First-principles data

Within DFT-HSE06, a (110)-oriented AuInSb surface (space group F-43m, no. 216) (4.7 Å thick) is found to have a calculated band gap of 0.00 eV.

a (10-10)-oriented Nb4V2C3 surface (space group P31m, no. 157) (13.7 Å thick) was studied in HISS, where its calculated band gap equals 0.00 eV.

Within HSEsol, Ga3AlAs3Sb (space group R3m) is found to have a calculated band gap of 0.63 eV.

NdY3S6 (space group P2_1/m, no. 11) was studied in DFT-HSE06, where its calculated band gap equals 1.69 eV.

In the lab, bulk U2Pt2In (P42/mnm) shows a band gap of 0 eV (metallic, no gap). a (100)-oriented U2Pt2In surface (space group P4_2/mnm, no. 136) (14.8 Å thick) was studied in DFT-PBEsol, where its calculated band gap equals 0.00 eV.

Within rev-vdW-DF2, a 2D slab of Zr2SSe3 (space group Pmn2_1, no. 31) (2-layer) is found to have a calculated band gap of 0.50 eV.

Rb2AsOF5 (space group I4mm, no. 107) was studied in DFT (LDA), where its calculated band gap equals 2.82 eV.

Within DFT-HSE06, K2Ba2Hg2BiSb (space group P-4m2, no. 115) is found to have a calculated band gap of 1.15 eV.

Within DFT-HSE06, a (010)-oriented CaH2F4 surface (space group Fddd, no. 70) (12.6 Å thick) is found to have a calculated band gap of 9.18 eV.

The (110) surface of Li2CaBr4 (space group C2/m) (12.1 Å film) was studied in DFT-HSE06, where its calculated band gap equals 5.64 eV.

Co5Rh2Ni (space group Cm, no. 8) was studied in HSE12s, where its calculated band gap equals 0.00 eV.

TiTaNb3C4 (space group Cm, no. 8) was studied in DFT-HSE06, where its calculated band gap equals 0.00 eV.

The (0001) surface of Mg4Pt3 (space group R-3m) (7.1 Å film) was studied in DFT-HSE06, where its calculated band gap equals 0.00 eV.

LiTl2TiCl6 (space group R-3, no. 148) was studied in DFT (LDA), where its calculated band gap equals 0.00 eV.

Within DFT-HSE06, a (110)-oriented Zr4CN surface (space group I4_1md, no. 109) (8.1 Å thick) is found to have a calculated band gap of 0.00 eV.

Au3Zn2Cu6 (space group C2/m, no. 12) was studied in DFT-r2SCAN, where its calculated band gap equals 0.00 eV.

A (110) film of CaMgAuIn (about 12 Å thick (on the ordered crystal's own axes)) was studied in DFT-HSE06, where its calculated band gap equals 0.00 eV.

Within DFT-HSE06, a (010)-oriented Rb2AgNbS4 surface (space group Fddd, no. 70) (6.8 Å thick) is found to have a calculated band gap of 3.05 eV.

Within DFT-HSE06, a (111)-oriented Pd2P surface (space group Fm-3m, no. 225) (9.8 Å thick) is found to have a calculated band gap of 0.00 eV.

Cd8Zr3TiO16 (space group P2, no. 3) was studied in DFT-r2SCAN, where its calculated band gap equals 2.28 eV.

a (101)-oriented MgPd5Al4 surface (space group P4/mmm, no. 123) (8.9 Å thick) was studied in DFT-HSE06, where its calculated band gap equals 0.00 eV.

Within DFT-r2SCAN, a (110)-oriented Ca2ZnGa6 surface (space group C2/m, no. 12) (20.1 Å thick) is found to have a calculated band gap of 0.00 eV.

TaVWSi6 (space group Fmm2, no. 42) was studied in DFT-HSE06, where its calculated band gap equals 0.00 eV.

Within HSE12s, a (100)-oriented SrZn2AlSi surface (space group I4mm, no. 107) (10.6 Å thick) is found to have a calculated band gap of 0.00 eV.